{"formula": "CsRbAg6Te3S", "sg": "Cm", "xc": "MACE-MPA-0 (machine-learned potential)", "heat of formation [eV atom⁻¹]": -0.40}
{"formula": "SrPb2Te3", "sg": "P-3m1", "xc": "SevenNet-l3i5 (machine-learned potential)", "heat of formation [eV atom⁻¹]": -0.86}
{"formula": "Ba2F5", "sg": "Ibam", "xc": "r²SCAN", "heat of formation [eV atom⁻¹]": -3.54}
{"formula": "Ba4CaTa3O12", "sg": "Im-3m", "xc": "r2SCAN+D3(BJ)", "heat of formation [eV atom⁻¹]": -3.30}
{"formula": "HfO2", "sg": "P4/nbm", "xc": "r²SCAN", "heat of formation [eV atom⁻¹]": -3.74, "experiment": "HfO2 (P21/c): formation enthalpy = -1145 kJ/mol, or -3.955 eV/atom (298 K, Barin thermochemical tables)"}
{"formula": "Ba2SrSi3O9", "sg": "R-3m", "xc": "PBEsol+D3", "remark": "doubtful: it includes the strain energy of another functional's geometry", "heat of formation [eV atom⁻¹]": -3.14}
{"formula": "Y3Co2Ni", "sg": "P4/mmm", "xc": "GGA-PBEsol", "heat of formation [eV atom⁻¹]": -0.19}
{"formula": "Si2Se", "sg": "Cmcm", "case": "two-dimensional crystal, layer number N = 1", "xc": "r2SCAN+rVV10", "heat of formation [eV atom⁻¹]": -0.16}
{"formula": "Mn2TiS4", "sg": "Cm", "xc": "r²SCAN", "remark": "doubtful", "heat of formation [eV atom⁻¹]": -1.24}
{"formula": "Nb3N2", "sg": "R-3c", "xc": "MACE-MPA-0 (machine-learned potential)", "heat of formation [eV atom⁻¹]": -1.01}
{"formula": "Ru3GaAl2", "sg": "Cmmm", "xc": "r2SCAN+SOC", "heat of formation [eV atom⁻¹]": -0.59}
{"formula": "Ba2TiSnO6", "sg": "P4/mmm", "xc": "GAM", "heat of formation [eV atom⁻¹]": -2.32}